Computed values

hexagonal VN in P-62m was studied in r2SCAN, where its electronic density of states near the Fermi level (within about 0.2 eV) equals 0.292 states/eV per atom.
Within PBEsol, Zr2GaP in R-3m (remark: doubtful) is found to have a ρ_ab (phonon-limited, 300 K) of 56.51 uOhm cm, a phonon resistivity ρ_ph parallel to c at room temperature of 87.78 uOhm cm, a λ of 0.345 and an electron MFP at room temperature of 7.961 nm.
Within r2SCAN, Rh3PtGa2 in P2/m (+2% biaxial strain in the (001) plane) (remark: without LO-TO splitting) is found to have a highest-frequency Γ mode without LO–TO splitting of 243 cm^-1.
orthorhombic AlTiHf2C4 in Pmmm was studied in SevenNet-l3i5 (machine-learned potential), where its V/N equals 11.6 Å³/atom.
Experimentally, Au2SrSi2 (I4/mmm) has a volume of 19.36 Å³/atom (diffraction). tetragonal Au2SrSi2 in I4/mmm was studied in optPBE-vdW, where its V/N equals 20.6 Å³/atom.
YAu2Si2 in I4/mmm was studied in PET-MAD-S 1.6 (machine-learned potential), where its min. optical phonon freq. at Γ (imag. as negative) equals 35.41 cm^-1.
rhombohedral B5P3AsSb in R3m was studied in MACE-MPA-0 (machine-learned potential) (remark: without LO-TO splitting), where its highest-frequency Γ mode without LO–TO splitting equals 599 cm^-1.
Within r2SCAN, NaCuAl2O4 in R-3m (1 + 1 superlattice) is found to have a ρ of 4.573 g/cm^3, an avg. NN distance r_NN of 2.020 Å, a unit cell dimension a of 2.835 Å, a cell parameter along the c axis of 32.02 Å, a mean Na–neighbor distance (6 nearest neighbors) of 2.315 Å and a mean Cu–neighbor distance (6 nearest neighbors) of 2.365 Å.
Within HSE06, hexagonal Nb3Zr3SiAs2 in P-62m (remark: doubtful: it includes the strain energy of another functional's geometry) is found to have an E_form of -0.89 eV per atom.
monoclinic CdInAs2 in P2/m was studied in LDA, where its computed band-gap energy equals 0.00 eV.
Pb2CdI6 in P-31m (-2.25% biaxial strain in the (0001) plane, other dimensions held) was studied in LDA, where its computed band-gap energy equals 2.08 eV.
cubic CrNb3C4 in Pm-3m was studied in HSE06, where its electronic density of states near the Fermi level (within about 0.2 eV) equals 0.253 states/eV per atom, its spin polarisation of the electronic states near the Fermi level equals -18.97 % and its maximum local spin moment equals 2.512 μB.
Within r2SCAN+rVV10, monoclinic ZrHfSe2Te2 in C2/m (-0.8% equibiaxial strain in (100)) is found to have an electronic density of states near the Fermi level (within about 0.2 eV) of 0.107 states/eV per atom, an energy relative to the unstrained structure of 1.303 meV/atom and an avg. in-plane stress (+ = tension) of -0.882 GPa.
cubic ZnBa2SeO6 in Fm-3m (+1.2% equibiaxial strain in (001)) was studied in PBEsol, where its energy relative to the unstrained structure equals 1.180 meV/atom and its avg. in-plane stress (+ = tension) equals 1.200 GPa.
rhombohedral Rb3TeO3F3 in R3 was studied in r2SCAN, where its V/N equals 19.1 Å³/atom.
Within OFR2, triclinic GePb2Si2C4Sn in P1 (uniaxially strained by -0.5% along [001]) is found to have a V/N of 16.1 Å³/atom.
monoclinic Al3GaP3As in Pm was studied in HSE06 (remark: without LO-TO splitting), where its highest-frequency Γ mode without LO–TO splitting equals 438 cm^-1.
triclinic Zn2Sn2AsBi2Sb in P1 was studied in HSE06, where its V/N equals 31.5 Å³/atom.
Within r2SCAN+D4, orthorhombic LiK3Rb2O2Te in Pmm2 (remark: doubtful: it includes the strain energy of another functional's geometry) is found to have an E_form of -1.29 eV per atom.
tetragonal AlZn3Rh4 in I4/mmm was studied in HSE06, where its electronic density of states near the Fermi level (within about 0.2 eV) equals 0.324 states/eV per atom, its isotropic shear modulus μ (Hill approximation) equals 94.31 GPa, its isotropic Young's modulus in the Voigt–Reuss–Hill (VRH) scheme equals 243.6 GPa, its elastic tensor component C11 equals 334.6 GPa, its elastic tensor component C12 equals 106.5 GPa and its elastic tensor component C13 equals 144.5 GPa.
Within r2SCANh, trigonal LaLi3As2 in P-3m1 is found to have a computed direct band gap of 1.600 eV.
monoclinic Zn6S5O in Pm was studied in HSE06, where its maximum zone-centre phonon frequency ω_max of the modelled cell equals 457.0 cm^-1 and its excess enthalpy over a mechanical mixture of R3m ZnO and R3m ZnS equals 63.87 meV/atom.
trigonal NbTa2K3O9 in P-3m1 was studied in HSE06, where its computed direct band gap equals 3.466 eV.
orthorhombic Au2RbPS4 in I222 was studied in WC, where its E_form equals -0.43 eV per atom.
Within LDA, orthorhombic AlWB in Cmcm is found to have an electronic density of states near the Fermi level (within about 0.2 eV) of 0.210 states/eV per atom.
Within r2SCAN, InBiSnS in R3m is found to have an E_form of -0.19 eV per atom.
Within PET-OMat-S (machine-learned potential), niggliite (SnPt) (remark: without LO-TO splitting) is found to have a highest-frequency Γ mode without LO–TO splitting of 180 cm^-1.
tetragonal AlPtTa in I4mm was studied in r2SCAN, where its unit cell dimension a equals 2.889 Å, its cell parameter along the c axis equals 11.14 Å, its ρ equals 14.39 g/cm^3 and its avg. NN distance r_NN equals 2.674 Å.
tetragonal AlB2N2P in I-4m2 was studied in mBJ, where its electron effective mass equals 0.41 m₀.
rhombohedral ZnPb4S4Se in R3m was studied in SevenNet-l3i5 (machine-learned potential), where its E_form equals -0.50 eV per atom.
rhombohedral Zn3HgS3Se in R3m was studied in PET-OMAD-S (machine-learned potential), where its min. optical phonon freq. at Γ (imag. as negative) equals 28.68 cm^-1.
Within LDA, tetragonal Mn2B in I4/mcm is found to have an electronic density of states near the Fermi level (within about 0.2 eV) of 0.780 states/eV per atom.